Ta₂S₃, (110)-oriented film, ca. 11 Å thick, outermost tantalum exchanged for molybdenum | DFT-HSE06 | largest on-site spin moment: 0.602 μ_B
BaCoO2 (P3121) | vdW-DF2 | largest on-site spin moment: 2.410 μ_B
Y₄FeGa₁₂ (#229) | r²SCAN+rVV10 | largest on-site spin moment: 2.418 μ_B
NaNiO₂(010) (#14), 13.5 Å thick film | DFT-r2SCAN | largest on-site spin moment: 1.473 μ_B
Mg2MnSe3 (Imm2), (100) surface, 4.2 Å film | HSE12 (remark: not the ground state) | largest on-site spin moment: 4.535 μ_B
RbRuF6 (R-3m), (11-20) surface, 7.8 Å film | DFT-PBEsol | largest on-site spin moment: 1.707 μ_B
MgMn₂SnO₆ (#146) | DFT-r2SCAN | largest on-site spin moment: 4.093 μ_B
ScCrO3 (Pnma) | DFT-PBEsol (remark: not the ground state) | largest on-site spin moment: 2.430 μ_B; vs expt.: ordered moment = 2.7 μB (for Cr, at 1.5 K, by neutron diffraction, on a powder)
NpI₃ (#63), nanosheet, 2-layer | rVV10+SOC | largest on-site spin moment: 3.712 μ_B | largest orbital moment magnitude on any atom: 3.068 μ_B
Ba₂SrCaTe₄ (#10), Sb atom occupying a Te lattice site (next to 3 Ba, 2 Ca and 1 Sr), site fraction 1/16 | DFT-r2SCAN (remark: doubtful) | largest on-site spin moment: 0.521 μ_B
Ca₂Cr₃O₈(110) (#12), 10.2 Å thick film | DFT-HSE06 (remark: doubtful: the cells may be in different spin or electronic states, so their differences needn't come from the stated change) | largest on-site spin moment: 1.889 μ_B
TiVCl₆ (#12) | rVV10 | largest on-site spin moment: 2.087 μ_B
MgMnBi₂S₄Br₂ (#12) | EV93 (remark: not the ground state) | largest on-site spin moment: 4.373 μ_B
CaLaFeSnO₆ (#7) | DFT-PBEsol (remark: not the ground state) | largest on-site spin moment: 3.885 μ_B
BaCuCrS₃ (#11) | DFT-r2SCAN | largest on-site spin moment: 2.917 μ_B
Hf₆CuTe₂, (10-10)-oriented film, thickness: approx. 13 Å, indexing: ordered cell, substitution: Zr for outermost Hf | HISS | largest on-site spin moment: 0.745 μ_B
Cs2IrOCl5 (Cmcm), (001) surface, 17.3 Å film | DFT-PBEsol | largest on-site spin moment: 0.784 μ_B
tavorite LiPVO₄F, Mo atom occupying a vanadium lattice site (site 1 of 2), dopant: Mo, 16.7% | DFT-PBEsol (remark: doubtful: two programs disagree under PBEsol) | largest on-site spin moment: 1.723 μ_B
MgCoO₃ (#148) | DFT-r2SCAN | largest on-site spin moment: 0.704 μ_B
InYAl₂N₄ (#156), neutral vacancy on the Y sublattice, biaxially strained by +3% in the (0001) plane (ordered-cell indices), supercell of 32 atoms | r²SCANh | largest on-site spin moment: 0.540 μ_B
InFeB2O6 (R-3) | DFT-r2SCAN (remark: not the ground state) | largest on-site spin moment: 4.134 μ_B
ZnMoF₆ (#148) | GAM | largest on-site spin moment: 1.758 μ_B
InMnF₃(100) (#12), 21.6 Å thick film | DFT-HSE06 (remark: not the ground state) | largest on-site spin moment: 4.398 μ_B
In₂VO₅(001) (#63), 5.1 Å thick film | DFT-HSE06 | largest on-site spin moment: 0.769 μ_B